Simulation summary

[PBE+U] Rb3Mn2CoF9 (rubidium manganese cobalt fluoride) (space group #194): E_form = -2.9 eV atom⁻¹
[LDA] Li2FCl (space group #123): electron effective mass = 0.51 m_e
[PBEsol+U] ZnSnCSe (space group #24), +0.75% uniaxial strain along [010]: strain-induced change in total energy = 0.220 meV atom⁻¹, uniaxial stress (tension positive) = 0.517 GPa
[rev-vdW-DF2] In2AlPAs2 (space group #44), +4.5% shear strain between [010] and [001] (remark: doubtful: the gap is so narrow that the bands may be inverted): electron effective mass = 0.03 m_e
[MACE-MPA-0+D3(BJ) (machine-learned potential)] ZrGeO4 (space group #119): volume per atom = 13 Å³ per atom; vs lab value: ZrGeO4 (I41/a): volume 10.41 Å³/atom (diffraction)
[PBE+U] Eu6Pt13Ga4 intermetallic (space group #229): volume per atom = 20 Å³ per atom
[GGA-PBEsol] In2GaSbAs2 (space group P3m1): E_form = -0.1 eV atom⁻¹
[PET-OMat-S+D3(BJ) (machine-learned potential)] CsLiClBr (space group #160): lowest Γ-point phonon frequency excluding acoustic modes (imaginary reported as negative) = 51.55 cm-1
[MACE-MPA-0 (machine-learned potential)] Sc2O3 (scandium oxide) (space group #12): volume per atom = 12 Å³ per atom; vs lab value: Sc2O3 (Ia-3): volume 11.80 Å³/atom (diffraction)
[GGA-PBE] ScInN2 (space group R-3m), -1.5% uniaxial strain along [0001]: strain-induced change in total energy = 2.641 meV atom⁻¹, uniaxial stress (tension positive) = -4.577 GPa
[GGA-PBE] GeSb2Se2Te2 (space group #44): a-axis lattice constant = 5.832 Å, b-axis lattice constant = 6.063 Å, c lattice constant = 12.12 Å, crystallographic density Dx = 5.654 g/cm^3, ⟨dNN⟩ = 2.722 Å
[LDA] Na3AgO (sodium silver oxide) (space group #221), -0.8% biaxial strain in the (001) plane: volume per atom = 18 Å³ per atom
[GGA-PBEsol] Sc3TaO7 (scandium tantalum oxide) (space group #20), +1.6% biaxial strain in the (010) plane: a-axis lattice constant = 7.320 Å, b-axis lattice constant = 9.904 Å, c lattice constant = 7.178 Å, crystallographic density Dx = 5.460 g/cm^3, ⟨dNN⟩ = 2.021 Å, min. Sc–1NN distance = 2.053 Å
[GGA-PBEsol] ScInGaN3 (space group Imm2), +1.2% biaxial strain in the (001) plane: a-axis lattice constant = 3.418 Å, b-axis lattice constant = 3.429 Å, c lattice constant = 14.06 Å, crystallographic density Dx = 5.470 g/cm^3, ⟨dNN⟩ = 2.049 Å, min. Ga–1NN distance = 1.994 Å
[PET-OMAD-S (machine-learned potential)] Nb4TaN5 (niobium tantalum nitride) (space group #187), -2% uniaxial strain along [0001]: volume per atom = 11 Å³ per atom
[GGA-PBEsol] TiWSi4 (space group F222), +1.6% biaxial strain in the (001) plane: DOS near EF (about ±0.2 eV) = 0.334 states/eV per atom, strain-induced change in total energy = 6.468 meV atom⁻¹, average of the two in-plane principal stresses (tension taken as positive) = 4.862 GPa
[GGA-PBEsol] AsB3O6 (space group #5): Voigt–Reuss–Hill shear modulus = 35.27 GPa, E_Hill = 86.86 GPa, isotropic Poisson ratio (VRH) = 0.231, vL (polycrystal) = 5.716 km/s, speed of sound (shear waves, polycrystal) = 3.380 km/s, Debye characteristic temperature from elastic data = 502.2 K
[GGA-PBEsol] Pd3Au3Sn2 (space group P-6m2): DOS near EF (about ±0.2 eV) = 0.484 states/eV per atom
[LDA] CoSnSb2 (cobalt tin antimonide) (space group #160): volume per atom = 27 Å³ per atom
[GGA-PBE] VMnAs (vanadium manganese arsenide) (space group #129), +2.25% biaxial strain in the (100) plane (remark: doubtful: the cells may differ in a second way, such as a distortion that only some of them made, so their differences needn't come from the stated change): net spin moment = 0.8 μB/atom
[GGA-PBE] NaYF4 (sodium yttrium fluoride) (space group #166): E_form = -3.7 eV atom⁻¹; vs lab value: NaYF4 (alloy, P-6): formation enthalpy -2311 kJ/mol (298 K, oxide melt solution calorimetry)
[GGA-PBE] PtCoNiSi6 (platinum cobalt nickel silicide) (space group #107): E_form = -0.4 eV atom⁻¹
[HSE03] rock-salt AgBr: calculated bandgap energy = 1.8 eV; vs lab value: band gap 2.71 eV (indirect)
[MACE-MPA-0 (machine-learned potential)] Cu5ZnO6 (space group Amm2): bulk modulus K = 95 GPa